Calculations on ErAu2 (space group I4/mmm, #139) with RPBE yield an atomic volume of 21.4 A^3/atom. In experiments on ErAu2 (I4/mmm), the volume is 19.94 Å³/atom (diffraction).

Calculations on Td-WTe2 with optB88-vdW (remark: the same as without the splitting, since it is a metal in optB88-vdW) yield a top Γ-point phonon frequency ν_max with the long-range dipole-dipole (LO-TO) correction of 227 cm⁻¹.

Calculations on TlCr5Se8 (space group C2/m) with PBE0 yield an E_form of -0.85 eV atom⁻¹.

With r²SCAN, we obtain for chalcopyrite AgGaSe2 (space group I-42d, #122) a cohesive energy of 3.23 eV atom⁻¹. Experiment gives it a cohesive energy of 3.651 eV per atom (mass spectrometry).